## HgO (R3m)
SCAN+rVV10 results
volume: 17.2 Å³/atom
lab value: HgO (Imm2): volume 16.13 Å³/atom (diffraction)

## spinel CuGa₂O₄ (Fd3̄m, No. 227)
r2SCAN+D3(BJ)-ATM results
net moment: 0.14 μB/atom

## ordered GaP₀.₇₅As₀.₂₅ (P3m1, No. 156)
M06 results
calculated smallest direct gap: 2.329 eV

## Ca₂Li₂SeTeF₂ (P4mm, No. 99)
vdW-DF3-opt2 results
mean electron mass: 0.39 m_e

## SrGaAlS₄ (P4/nbm, No. 125)
DFT-r2SCAN results
energy of formation: -1.54 eV/atom

## Mg₂SiO₄ (P3̄m1, No. 164), uniaxial [11̄00] strain of -1.2%
HSE06+BSE results
refractive index at 589 nm with excitons: 1.752
lab value: unstrained Mg2SiO4 (forsterite): refractive index 1.67 (at 589 nm, single value for birefringent crystal)

## LiMgPtP (F4̄3m, No. 216)
rev-vdW-DF2 results
energy of formation: -0.57 eV/atom

## IrRh₂Ga₃ (P4/mmm, No. 123)
DFT-r2SCAN results
resistivity times mean free path, ρλ (along c): 19.91 10⁻¹⁶ Ω m²

## Pb2SnSSe2 (P-3m1), -2% biaxial strain in the (10-10) plane
optB86b-vdW results
volume: 26.9 Å³/atom

## AlAsO₄ (I4̄, No. 82), lattice parameters set to AlPO₄ values
MACE-MPA-0 (machine-learned potential) results
shear modulus (Hill average): 17.16 GPa
Young's modulus (Hill average): 41.44 GPa
elastic constant C11: 58.75 GPa
elastic constant C12: -9.95 GPa
elastic constant C13: 18.84 GPa
elastic constant C33: 42.56 GPa

## CuBSSe (I2₁2₁2₁, No. 24)
DFT (LDA) results
remark: doubtful: it includes the strain energy of another functional's geometry
energy of formation: -0.30 eV/atom

## WIr₅ (Cmmm, No. 65)
OFR2 results
density of states within about 0.2 eV of the Fermi level: 0.644 states/eV per atom

## HfTa₃Ti₆Ir₂ (R3m, No. 160)
DFT-PBEsol results
bulk modulus: 179 GPa

## antiperovskite Ca₃SnO (Pm3̄m, No. 221), (110)-plane biaxial strain: +1.5%
DFT (LDA) results
energy relative to the unstrained cell: 4.149 meV/atom
mean in-plane stress, positive in tension: 2.085 GPa

## Mo₄CoP (I422, No. 97), lattice parameters set to Ta₄CoP values
DFT-r2SCAN results
resistivity times mean free path, ρλ (along c): 17.40 10⁻¹⁶ Ω m²

## Ti₂MoAl₂ (C2/m, No. 12)
PET-MAD-S 1.6 (machine-learned potential) results
volume: 15.9 Å³/atom

## NiCu₂Al (P4/mmm, No. 123)
DFT (LDA) results
bulk modulus: 189 GPa

## Sc₂GaN₃ (P3̄m1, No. 164)
DFT (LDA) results
volume: 10.3 Å³/atom

## Zr₂SiP₃ (P4̄m2, No. 115)
DFT (LDA) results
remark: doubtful: it includes the strain energy of another functional's geometry
energy of formation: -1.04 eV/atom

## CoBiS (Pmn21)
DFT-PBEsol results
lowest optical phonon at the zone centre (negative if imaginary): 85.23 cm⁻¹

## PbO2 (C2/m)
DFT-PBEsol results
volume: 14.8 Å³/atom
lab value: PbO2 (P42/mnm): volume 13.87 Å³/atom (diffraction)

## ZrTaAlC (P63mc)
DFT-PBEsol results
remark: without LO-TO splitting
top optical phonon: 637 cm-1

## Ba2Au2SnSbGe4 (Amm2)
DFT-r2SCAN results
density of states within about 0.2 eV of the Fermi level: 0.288 states/eV per atom

## Ta₂WRu (F4̄3m, No. 216)
TPSS results
calculated band gap: 0.00 eV